DFT results

KRh(PO4)2 in C2/m by r²SCAN => largest atomic magnetic moment 0.70 Bohr magnetons, net magnetization 0.00 T, energy of the lowest non-ferromagnetic order relative to the ferromagnetic state -44 meV per magnetic atom
Ac₂NiCoO₆ in P4/mmm by r²SCAN => largest atomic magnetic moment 1.60 Bohr magnetons, net magnetization 0.28 T, magnitude of the spin polarisation P at the Fermi energy 13 %, energy of the lowest non-ferromagnetic order relative to the ferromagnetic state 30 meV per magnetic atom
iron vanadate in F-43m by GGA-PBE => largest atomic magnetic moment 3.43 Bohr magnetons, net magnetization 0.00 T, energy of the lowest non-ferromagnetic order relative to the ferromagnetic state -66.3 meV per magnetic atom; vs experimental value: FeVO4 (P-1): ordered moment = 4.51 μB (for Fe, the largest of three sites, along the ellipse's major axis, at 2 K, by neutron diffraction)
KU₂O₆ in P4₂/mmc by r2SCAN+U (remark: the magnetic order is undecided) => largest atomic magnetic moment 0.91 Bohr magnetons, net magnetization 0.08 T, energy of the lowest non-ferromagnetic order relative to the ferromagnetic state 0.0 meV per magnetic atom
MnAlOF₅ in Pc by r2SCAN+U => largest atomic magnetic moment 2.30 Bohr magnetons, net magnetization 0.00 T, energy of the lowest non-ferromagnetic order relative to the ferromagnetic state -11.8 meV per magnetic atom
Ca₃Mn₂FeGe₃ in Pmmn by r²SCAN => largest atomic magnetic moment 3.84 Bohr magnetons, net magnetization 0.00 T, magnitude of the spin polarisation P at the Fermi energy 0.0 %, energy of the lowest non-ferromagnetic order relative to the ferromagnetic state -190.6 meV per magnetic atom
iron(II) chromate in I4₁md by PBE+U => largest atomic magnetic moment 3.25 Bohr magnetons, net magnetization 0.39 T, magnitude of the spin polarisation P at the Fermi energy 97 %, energy of the lowest non-ferromagnetic order relative to the ferromagnetic state -6 meV per magnetic atom
Ti2MnSi2 in C2/m by r²SCAN => largest atomic magnetic moment 2.20 Bohr magnetons, net magnetization 0.00 T, magnitude of the spin polarisation P at the Fermi energy 0.0 %, energy of the lowest non-ferromagnetic order relative to the ferromagnetic state -8 meV per magnetic atom